Computed values

Within r2SCAN+U, PbMn₂F₆ in P3̄1m, No. 162 is found to have an average volume per atom of 15.5 Å³ per atom. Within DFT-PBEsol, Bi₃Se₂S₂ in C2/m, No. 12 is found to have a shear modulus of elasticity of 7 GPa and a tensile modulus of 21 GPa. Y₁₂Cu₅Sb in Immm, No. 71 was studied in DFT-r2SCAN, where its mean formation energy of a set of vacancies equals 1.31 eV. Fe₂Pd₆Cu in Fmmm, No. 69 was studied in DFT-r2SCAN, where its average volume per atom equals 14.1 Å³ per atom. Ta₃SiC₂ (101̄2) in P6₃/mmc, No. 194 was studied in DFT-r2SCAN, where its specific surface energy equals 2.04 J/m^2. Sc2Co in I4/mcm was studied in DFT-r2SCAN, where its incompressibility equals 75 GPa. Within r2SCAN+rVV10, Li₂Tl₂GeTe₄ in Fmm2, No. 42 is found to have a shear modulus of elasticity of 13 GPa and a tensile modulus of 33 GPa. SiTe in R3m, No. 160 was studied in r2SCAN+rVV10, where its incompressibility equals 42 GPa. Zr₅C₄ in I4/m, No. 87 was studied in DFT-PBEsol, where its density equals 6.55 g/cm3, its decomposition energy ΔEd (compound minus competing phases) equals 30 meV/atom and its density of states at the Fermi level equals 0.25 per eV per atom. Zr₃Co₈Cu in R3m, No. 160 was studied in DFT-r2SCAN, where its elongation of the equilibrium crystal shape equals 1, its flatness of the equilibrium crystal habit equals 1.01, its surface energy weighted by Wulff facet area fractions equals 2.30 J/m^2, its 5 nm particle formation energy equals 0.066 eV per atom and its Wadell sphericity of the Wulff polyhedron equals 0.98. Within r2SCAN+rVV10, Ag₂ZnSiTe₄ (001) in I4̄, No. 82 (remark: may be polar) is found to have a specific surface energy of 0.54 J/m^2. Within RPBE, the (105) surface of CeZnGe2 in I4/mmm (remark: on (105), next to Ce) is found to have a dissociative chemisorption energy of CO₂ with fragments on neighbouring sites at the RPBE level of -1.86 eV. Within r2SCAN+rVV10, Mg₃MoO₆ in R3̄, No. 148 is found to have a density of 4.10 g/cm3, a decomposition energy ΔEd (compound minus competing phases) of 63 meV/atom and an E_coh of 5.52 eV per atom. Within r2SCAN+rVV10, the (211) surface of LaNi4Bi12 in Im-3 (no spin) (remark: perhaps lowered by a distortion) is found to have a specific surface energy of 0.65 J/m^2. Within DFT-HSE06, InSb₃O₆ in R3̄, No. 148 is found to have a calculated Eg^dir of 3.41 eV. Bi15ScZr16O56 in R-3m was studied in DFT-HSE06, where its calculated band gap in the presence of spin-orbit coupling equals 3.34 eV. As₈Te₃ in R3̄m, No. 166 was studied in r2SCAN+D4, where its shear modulus of elasticity equals 25 GPa and its tensile modulus equals 61 GPa. LaGa₆ in P4/nbm, No. 125 was studied in DFT-r2SCAN, where its density equals 6.50 g/cm3, its decomposition energy ΔEd (compound minus competing phases) equals 15 meV/atom, its E_coh equals 3.40 eV per atom and its density of states at the Fermi level equals 0.17 per eV per atom. The neutral oxygen vacancy (VO) in Sr₂Ir₃O₈ in R3̄m, No. 166 was studied in DFT-r2SCAN, where its ΔM_tot per vacancy equals -0.05 μB. Hf2Al in I4/mcm was studied in DFT-PBEsol, where its incompressibility equals 115 GPa. Cs₂Hg₃Se₄ in Ibam, No. 72 was studied in r2SCAN+rVV10, where its average volume per atom equals 32.1 Å³ per atom. Within DFT-r2SCAN, Sc₂Se₂S in C2/m, No. 12 is found to have an average volume per atom of 23.2 Å³ per atom. Within r2SCAN+rVV10, AgAsO3 in P-1 is found to have a net magnetic moment μ of 0.00 μ_B/atom. Hg₂In₂S in R3̄m, No. 166 was studied in r2SCAN+rVV10, where its ΔHf equals -0.27 eV per atom. K3SbTe3 in P213 was studied in r2SCAN+rVV10, where its average volume per atom equals 39.1 Å³ per atom. In experiments on K3SbTe3 (P213), the volume is 40.09 Å³/atom (diffraction). The (001) surface of alpha-Sr2VO4 in I4/mmm was studied in DFT-r2SCAN, where its work function Φ equals 1.98 eV. Within DFT-r2SCAN, LaAg₂Cd in Fm3̄m, No. 225 is found to have a net magnetic moment μ of 0.00 μ_B/atom. YPd₇Au₄ in P4/mmm, No. 123 was studied in DFT-r2SCAN, where its net magnetic moment μ equals 0.00 μ_B/atom. Within DFT-r2SCAN, Nb₅AlC₂ in Immm, No. 71 is found to have a density of 7.31 g/cm3, a decomposition energy ΔEd (compound minus competing phases) of 199 meV/atom, an E_coh of 6.73 eV per atom and a density of states at the Fermi level of 0.41 per eV per atom. ScGa3N4 in Cm was studied in DFT-HSE06, where its calculated Eg^dir equals 3.49 eV and its calculated band gap in the presence of spin-orbit coupling equals 3.43 eV. Within r2SCAN+rVV10, Cu₂SiSe₃ in Cc, No. 9 is found to have a density of 5.32 g/cm3, a decomposition energy ΔEd (compound minus competing phases) of 17 meV/atom and an E_coh of 3.88 eV per atom. When it is measured, the density is 5.15 g/cm³ (β, monoclinic). Within DFT-r2SCAN, LaMnGe₂ in Cmcm, No. 63 is found to have an average volume per atom of 21.3 Å³ per atom.